Computed values

compound & symmetry & case & method & remark & result & experimental value \\
\hline
NiAs-type MgTe & - & biaxial ε_∥ = -1.5%, (112̄0) plane & AM05 & without LO-TO splitting & top zone-centre optical mode 313 cm^-1 & - \\
Ti3S3Se2Te & R3 & +1.2% uniaxial strain along [0001] & HSE06+D3(BJ) & - & V/N 20.1 Å³ per atom & - \\
VGeAs & I4mm & - & optB88-vdW & without LO-TO splitting & top zone-centre optical mode 226 cm^-1 & - \\
trigonal ordered Hg₀.₂₅Zn₀.₇₅Se₀.₅Te₀.₅ & P3m1, trigonal & +3% [112̄0] uniaxial strain, lateral dimensions fixed & SevenNet-0+D3(BJ) (machine-learned potential) & without LO-TO splitting & top zone-centre optical mode 199 cm^-1 & - \\
tetrataenite (FeNi) & - & - & optPBE-vdW & - & V/N 11.4 Å³ per atom & volume 11.49 Å³/atom (diffraction) \\
rhombohedral AlMg₃Ba₂ & R3̄m, rhombohedral & - & AM05 & - & theoretical VBM–CBM gap 0.00 eV & - \\
tetragonal GaAg₂Y₃ & P4/mmm, tetragonal & - & PBEsol & without LO-TO splitting & top zone-centre optical mode 156 cm^-1 & - \\
tetragonal GeO₂ & - & - & LDA & - & V/N 9.4 Å³ per atom & volume 9.20 Å³/atom (diffraction) \\
orthorhombic AgCoEr & Imma, orthorhombic & - & PET-OMat-S (machine-learned potential) & - & ΔH_f -0.08 eV per atom & - \\
Ni3Sn-type InTi₃ & - & - & MS-PBEl & - & ΔH_f -0.19 eV per atom & - \\
tetragonal Ni₂RhZr₃ & P4/mmm, tetragonal & - & HSE12s & - & V/N 16.7 Å³ per atom & - \\
rhombohedral W₂NbTaC₃ & R3m, rhombohedral & - & HSE06 & - & ΔH_f -0.24 eV per atom & - \\